Simulation summary

With r2SCAN+rVV10, we obtain for MgGa2Te4 (I-42m) (remark: without LO-TO splitting) a highest-frequency Γ mode without LO–TO splitting of 264 cm-1. With LDA, we obtain for SnPdNb$_6$ (#200) a cell volume per atom of 17.1 Å^3/atom. Calculations on TcIr3PtBe3 (I4/mmm) with r2SCAN yield a density ρ of 15.87 g/cm^3, a signed distance to the hull of all other phases (positive above) of 14 meV atom⁻¹, an energy of cohesion of 6.17 eV/atom and an electronic density of states at the Fermi level N(E$_F$) of 0.28 per eV per atom. With r2SCAN, we obtain for Cs$_2$Rb$_2$N$_9$Cl (#201) a magnetization M of 0.00 μB/atom. With RPBE against the same mixture, we obtain for In$_2$PdMg$_2$ (#123) (compare: mixture) an energy above the competing-phase mixture (RPBE) of 7 meV atom⁻¹. Calculations on Bi$_2$Li$_4$Te (#139) with optB86b-vdW yield a cell volume per atom of 23.8 Å^3/atom. Calculations on TaPbS$_2$ (#187) with optB86b-vdW yield a magnetization M of 0.00 μB/atom. Calculations on Sr2MnO4 (I4/mmm) with r2SCAN+U yield a density ρ of 5.45 g/cm^3. Calculations on double perovskite ReBa$_2$NaO$_6$ with r2SCAN yield a cell volume per atom of 14.3 Å^3/atom. In experiments on it, the volume is 14.18 Å³/atom (diffraction). Calculations on ZnAl2S4 (R-3m) (gap: HSE06, wavelength: 589, thickness: 500) with r2SCAN yield a calculated Kane parameter E$_p$ for the transition across the lowest direct bandgap of 0.00 eV. With HSE06, we obtain for Sr$_7$Ge$_2$Te$_2$S$_7$ (#31) a calculated electronic band gap of 1.10 eV. With r2SCAN, we obtain for NaAuTe (Pmma) a cell volume per atom of 30.3 Å^3/atom. When NaAuTe (P63/mmc) is measured, the volume is 25.54 Å³/atom (diffraction). Calculations on RbCaBi (P4/nmm) with r2SCAN+rVV10 yield a static k value of 10.5. With PBEsol, we obtain for plumbous sulfate (#88) a ΔE$_f$ of -1.49 eV/atom. Experiment gives PbSO4 (anglesite, Pnma) a formation enthalpy of -920 kJ/mol (298 K). With r2SCAN, we obtain for TaTiH$_4$ (#141) a cell volume per atom of 7.4 Å^3/atom. With r2SCAN+rVV10, we obtain for Sn$_2$I (#164) a ΔE$_f$ of -0.16 eV/atom.